cesium bismuth fluoride CsBi2F7, (100) thin film, ~7 Å thick, indexed on the ordered crystal's axes, outermost F replaced by Br
functional: DFT-PBEsol
ionization potential: 7.16 eV

KAs (space group P212121), (001) surface, 11.5 Å film
functional: PET-OMAD-S (machine-learned potential)
surface energy: 0.21 J/m²

hafnium tantalum niobium germanide Hf2TaNbGe2 (space group Immm, No. 71), (100) face, 7.6 Å thick
functional: DFT-PBEsol
density of states within about 0.2 eV of the Fermi level: 1.108 states/eV per atom

Mg2CdSe2Te (space group Cmc21), (100) surface, 6.5 Å film
functional: hybrid DFT (HSE06)
theoretical smallest direct gap: 3.259 eV

B4H16LiY (space group P-42m, No. 111)
functional: DSH
theoretical widest gap near the Fermi level: 9.004 eV
theoretical gap between filled and empty levels: 9.004 eV

cesium gold hydride CsAuH3 (space group I4/mmm, No. 139), (100) face, 12.5 Å thick
functional: hybrid DFT (HSE06)
electron affinity: 1.79 eV

Hf2CrRh intermetallic (space group P4/mmm, No. 123)
functional: DFT-PBEsol
volume: 16.3 Å³ per atom

potassium thallium chloride KTlCl2 (space group Fm-3m, No. 225), (110) face, 10.6 Å thick
functional: DFT (LDA)
theoretical smallest direct gap: 3.550 eV

silver thallium iodide AgTlI2 (space group I4/mcm, No. 140), (100) face, 12.3 Å thick
functional: sX-LDA
ionization potential: 6.73 eV

SbSiTe3 (space group R-3, No. 148), 2D form, 2-layer-thick film
functional: optPBE-vdW
ionization potential: 5.11 eV

L12 Co3Pd, (111) face, 4.1 Å thick
functional: DFT (r2SCAN)
density of states within about 0.2 eV of the Fermi level: 0.897 states/eV per atom
spin polarisation near the Fermi level: -63.26 %
largest spin moment on one atom: 2.051 μB

cadmium mercury zinc telluride Cd4HgZnTe6 (space group R3, No. 146), neutral native Te interstitial (Te_i), 24-atom supercell, elemental reference states
functional: DFT (r2SCAN)
formation energy: 1.68 eV

I2S2Zr, As at the S position (As_S) (site 2 of 2) in a sheet, 1 of 12 replaced
functional: DFT (r2SCAN)
ionization potential: 5.75 eV

YMn2Si2 (space group I4/mmm)
functional: DFT-PBEsol
lattice constant a: 3.843 Å
lattice constant c: 10.24 Å
lab value: a = 3.929, c = 10.417 Å (powder X-ray diffraction)

Ca3AgIn2 intermetallic (space group P4/mmm, No. 123), (110) face, 7.8 Å thick
functional: DFT (r2SCAN)
mean distance to the nearest neighbour: 3.196 Å
distance between the film's outermost nuclei: 5.747 Å
shortest distance between two atoms: 3.016 Å

CdSeTe4Zn4 (space group Imm2, No. 44), (100) face, 6.4 Å thick
functional: rev-vdW-DF2
theoretical smallest direct gap: 1.718 eV

LaScGa2 intermetallic (space group Fm-3m, No. 225), (110) face, 12.5 Å thick
functional: DFT (r2SCAN)
surface energy: 1.01 J/m²

As3B2In2Sb (space group Cm, No. 8), (010) face, 3.7 Å thick
functional: DFT-PBEsol
surface energy: 0.40 J/m²

SrPdAuSi2 (space group I-4m2)
functional: DFT (r2SCAN)
lattice constant a: 4.375 Å
lattice constant c: 9.985 Å
density: 7.771 g/cm³
mean distance to the nearest neighbour: 2.648 Å
shortest distance between two atoms: 2.425 Å

SSc6Se5 (space group C2/m, No. 12), (010) face, 5.7 Å thick
functional: DFT (r2SCAN)
work function: 2.98 eV

CaIn2Ga2 intermetallic (space group I4/mmm, No. 139), (100) face, 6.8 Å thick
functional: DFT (r2SCAN)
density of states within about 0.2 eV of the Fermi level: 0.507 states/eV per atom

calcium cadmium iodide CaCdI4 (space group C2/m, No. 12)
functional: r2SCANh
theoretical widest gap near the Fermi level: 3.430 eV
theoretical gap between filled and empty levels: 3.430 eV

chromium platinum antimonide CrPt6Sb (space group P4/mmm, No. 123), neutral missing Pt atom (v_Pt) (next to 2 Cr, 8 Pt and 2 Sb), periodic cell with 32 atoms
functional: HISS
density of states within about 0.4 eV of the Fermi level: 0.305 states/eV per atom
spin polarisation near the Fermi level: 6.28 %
net spin moment of the cell: 19.06 μB
largest spin moment on one atom: 3.490 μB

cadmium mercury zinc selenide Cd3Hg2ZnSe6 (space group Pm, No. 6), As at the Se position (As_Se) (site 5 of 6), 1 of 12 replaced
functional: DFT (r2SCAN)
lattice constant a: 7.402 Å
lattice constant b: 4.256 Å
lattice constant c: 10.60 Å
mean distance from the doped site to its 4 nearest neighbours: 2.577 Å
change in volume per atom: -0.481 %